DFT results

crystal; symmetry; case; theory; remark; result; experiment
PdNi2ZnSb4; P2/m, monoclinic; +1.5% equibiaxial strain in (100); PBE; -; "unit-cell edge length a 5.255 Å; length of lattice vector b 4.203 Å; unit-cell edge length c 7.312 Å; mass density 7.981 g/cm^3; mean NN distance 2.640 Å; shortest Zn–neighbor distance in the first coordination shell 2.628 Å"; -
ScTaO4; Cmmm; -; r2SCAN; -; reciprocal of the direction-averaged inverse hole effective mass 2.081 m_0; -
K2La2Si3O10; I4/mmm, tetragonal; -; r2SCAN; -; atomic volume 12 A^3/atom; -
La2FeTiS6; Fm-3m, cubic; -; PBEsol; -; atomic volume 19 A^3/atom; -
low clinoenstatite magnesium metasilicate; -; -; r2SCAN; -; atomic volume 10 A^3/atom; volume = 10.61 Å³/atom (diffraction)
Ge3C; P-4m2; +1.2% shear strain between [100] and [001]; PBE; -; "mean NN distance 2.186 Å; shortest C–neighbor distance in the first coordination shell 2.116 Å; maximum first-shell C–neighbour separation r_max 2.130 Å"; -
lanthanum copper oxyselenide; P4/nmm, tetragonal; under uniaxial strain of +2% in the [100] direction, other dimensions fixed; PBEsol; without LO-TO splitting; highest phonon wavenumber at q = 0 (without LO–TO splitting) 426 cm⁻¹; -
silver tantalate; Pm-3m, cubic; -3% equibiaxial strain in (001); PBE; -; calculated band gap 1.7 eV; -
Cs3ZnBr5; I4/mcm, tetragonal; -4.5% (001) biaxial strain, out-of-plane dimension fixed; rSCAN; -; calculated band gap 4.4 eV; -
NdCoB2; Pmn21, orthorhombic; -; PET-OMat-S (machine-learned potential); -; "GH 46.61 GPa; Young's modulus E in the Hill approximation 124.0 GPa"; -
molybdenum monocarbide; P63/mmc, hexagonal; -; PBE; -; atomic volume 11 A^3/atom; -
Ge3Cl8; P21/c; -; rSCAN; -; calculated direct gap Eg,dir 1.863 eV; -